With PBEsol, we obtain for Pt₅Ga₃ (space group No. 65) (under 10 GPa) a theoretical band-gap energy of 0.00 eV.
With r²SCAN, we obtain for TiMo₂SnS₈ (space group No. 12) ((001)-plane biaxial strain: +0.8%) a longest S bond length in the first coordination shell of 2.614 Å and a strain perpendicular to the (001) plane of -0.333 %.
Calculations on spinel CoCr₂O₄ (space group No. 227) with PBEsol yield a total magnetic moment per atom of 0.43 Bohr magnetons per atom. Experimentally, CoCr2O4 (Fd-3m) has a net moment of 0.0114 μB/atom (the net moment of a conical spiral, on a single crystal).
Calculations on Al₂SeS (space group No. 31) (+0.8% uniaxial deformation along [100]) with LDA (remark: doubtful: it relaxed to a cell whose proportions differ from the given one's by over 8%) yield an atomic volume of 23.0 Å³/atom.